{"compound": "HgZn₂O₃", "space_group": "P3m1", "method": "DFT-LDA", "volume [Å³/atom]": 13.0}
{"compound": "4H-silicon carbide", "system": "(0001)-plane biaxial strain: -1.5%", "method": "PBEsol+D3", "volume [Å³/atom]": 10.1, "observed": "unstrained SiC (27-layer polytype, R3m): volume = 10.34 Å³/atom (diffraction)"}
{"compound": "InCu7O4", "space_group": "P2/m", "method": "SevenNet-l3i5 (machine-learned potential)", "volume [Å³/atom]": 13.8}
{"compound": "Ba2BiTaO6", "space_group": "R-3", "system": "-2% biaxial strain in the (0001) plane", "method": "DFT (PBE)", "volume [Å³/atom]": 15.9}
{"compound": "wurtzite zinc sulfide", "method": "r2SCAN+D3(BJ)-ATM", "volume [Å³/atom]": 19.4, "observed": "volume = 19.81 Å³/atom (diffraction)"}
{"compound": "CuSn2GeO4", "space_group": "Cm", "method": "rev-vdW-DF2", "volume [Å³/atom]": 15.0}
{"compound": "SnGe₂O₆", "space_group": "C2/c", "method": "DFT (PBEsol)", "volume [Å³/atom]": 13.4}
{"compound": "In₂O₃ (indium oxide)", "space_group": "C2/m", "system": "(100)-plane biaxial strain: -2%", "method": "r2SCAN meta-GGA", "volume [Å³/atom]": 13.0, "observed": "unstrained In2O3 (R-3c): volume = 12.61 Å³/atom (diffraction)"}
{"compound": "LaY", "space_group": "R3m", "system": "at 4 GPa", "method": "DFT (PBEsol)", "volume [Å³/atom]": 29.7}
{"compound": "Si₂CGe", "space_group": "P3m1", "system": "uniaxially strained by +2.25% along [11̄00]", "method": "CHGNet 0.3.0 (machine-learned potential)", "volume [Å³/atom]": 14.6}
{"compound": "half-Heusler ErNiBi", "method": "r2SCAN meta-GGA", "volume [Å³/atom]": 22.0}
{"compound": "BaHgS₂", "space_group": "R3̄m", "method": "DFT (PBE)", "volume [Å³/atom]": 39.7, "observed": "BaHgS2 (Pmc21): volume = 27.86 Å³/atom (296 K, diffraction)"}
{"compound": "BiVO₄ (bismuth vanadate)", "space_group": "Cmmm", "method": "MACE-MPA-0 (machine-learned potential)", "remark": "doubtful: it relaxed to a cell whose proportions differ from the given one's by over 8%", "volume [Å³/atom]": 12.9, "observed": "BiVO4 (Pbcn): volume = 13.51 Å³/atom (diffraction)"}
{"compound": "Pb₃ZrSn₂O₉", "space_group": "Pmm2", "method": "r2SCAN meta-GGA", "volume [Å³/atom]": 14.0}
{"compound": "ordered Cd₀.₅Hg₀.₅Te", "space_group": "P3m1", "method": "DFT-LDA", "volume [Å³/atom]": 33.4}
{"compound": "SiO₂ (silica)", "space_group": "Cc", "system": "uniaxially strained by -2.4% along [010]", "method": "rev-vdW-DF2", "volume [Å³/atom]": 14.1, "observed": "unstrained SiO2 (Cc): volume = 14.65 Å³/atom (diffraction)"}
{"compound": "NaLiSc2Te4", "space_group": "P4/mmm", "method": "PET-OMAD-S (machine-learned potential)", "volume [Å³/atom]": 25.5}
{"compound": "RuVO₄", "space_group": "P2₁/c", "system": "(001)-plane biaxial strain: -2%", "method": "PET-OMAD-S (machine-learned potential)", "volume [Å³/atom]": 8.9}
{"compound": "ordered Mg₀.₁Cd₀.₁Zn₀.₈Se", "space_group": "P3m1", "system": "(101̄0)-plane biaxial strain: +3%", "method": "DFT (PBEsol)", "volume [Å³/atom]": 24.1}
{"compound": "ψ-Au₃In₂", "system": "uniaxially strained by -1% along [112̄0]", "method": "PET-OMat-S (machine-learned potential)", "volume [Å³/atom]": 22.1}
{"compound": "LiInSn₂O₆", "space_group": "Pmm2", "system": "(001)-plane biaxial strain: -1%", "method": "DFT (PBEsol)", "volume [Å³/atom]": 13.6}
{"compound": "ordered Zr₀.₂₅Ti₀.₇₅Si", "space_group": "Pm", "system": "uniaxially strained by -2% along [010]", "method": "DFT (PBE)", "volume [Å³/atom]": 15.6}
{"compound": "NaNbSeS", "space_group": "P6̄m2", "system": "uniaxially strained by -2.25% along [0001]", "method": "DFT-LDA", "volume [Å³/atom]": 17.8}
{"compound": "La₂CoSnO₆", "space_group": "Fm3̄m", "method": "CHGNet 0.3.0 (machine-learned potential)", "volume [Å³/atom]": 13.1}
{"compound": "ordered CuIn₀.₅Ga₀.₅Se₂", "space_group": "I4̄", "method": "DFT (PBEsol)", "volume [Å³/atom]": 22.7}
{"compound": "MgAuGa", "space_group": "P6̄2m", "method": "DFT (PBEsol)", "volume [Å³/atom]": 17.4, "observed": "volume = 17.62 Å³/atom (296 K, diffraction)"}
{"compound": "CdS (cadmium sulfide)", "space_group": "P3₁21", "method": "DFT (PBEsol)", "volume [Å³/atom]": 21.9, "observed": "CdS (F-43m): volume = 24.81 Å³/atom (diffraction)"}
{"compound": "Rb₂PtF₆ (rubidium hexafluoroplatinate(IV))", "space_group": "P3̄m1", "method": "PET-MAD-S 1.6+D3(BJ) (machine-learned potential)", "volume [Å³/atom]": 15.9}
{"compound": "K3NbO8", "space_group": "I-42m", "system": "+3.6% biaxial strain in the (100) plane", "method": "MACE-MPA-0 (machine-learned potential)", "volume [Å³/atom]": 17.1}
{"compound": "Hf₅NbN₆", "space_group": "P3̄m1", "system": "(0001)-plane biaxial strain: -0.5%", "method": "DFT-LDA", "volume [Å³/atom]": 11.0}
{"compound": "ordered NaMnAs₀.₅Sb₀.₅", "space_group": "P4mm", "method": "MACE-MPA-0 (machine-learned potential)", "remark": "not the ground state; doubtful: it relaxed to a cell whose proportions differ from the given one's by over 8%", "volume [Å³/atom]": 22.1}
{"compound": "Ti₅C₂N₃", "space_group": "I4/mmm", "system": "uniaxially strained by -3% along [001]", "method": "GFN1-xTB (tight binding)", "volume [Å³/atom]": 9.3}